PbSi4C5 in P3m1 | WC | density of states within about 0.2 eV of the Fermi energy 0.041 states/eV per atom
thulium arsenide in Fm-3m, lattice fixed to that of TmSb | GGA-PBEsol (remark: doubtful: the cells may be in different spin or electronic states, so their differences needn't come from the stated change) | density of states within about 0.2 eV of the Fermi energy 6.461 states/eV per atom | ⟨v_F⟩ 0.580 10⁵ m/s | spin polarisation near the Fermi level -91.79 % | largest single-site spin moment (m_max) 1.452 μ_B
SnPtS2Se2 in Pm | r2SCAN+D3(BJ) | hole effective mass (harmonic mean over directions) 0.547 m0
Ge3Si in C2/m, (100) plane strained biaxially by -1.6% | Tersoff (force field) | atomic volume 21.4 Å³ per atom
Zn2Si2C3 in R3m | PET-OMat-S (machine-learned potential) | formation enthalpy 0.42 eV atom⁻¹
manganese nickel nitride in P4/mmm, uniaxial [110] strain of -1% | GGA-PBEsol | density of states within about 0.2 eV of the Fermi energy 0.943 states/eV per atom | spin polarisation near the Fermi level 47.40 % | largest single-site spin moment (m_max) 2.721 μ_B | strain energy per atom 1.188 meV atom⁻¹
In5AlN6 in R3, -2.4% biaxial strain in the (0001) plane | HSE06@PBE | calculated lowest direct bandgap 1.075 eV
nickel monosilicide in P6_3/mmc | GGA-PBEsol (remark: doubtful: it includes the strain energy of another functional's geometry) | formation enthalpy -0.47 eV atom⁻¹ [measured: NiSi (Pnma): formation enthalpy -86.3 kJ/mol]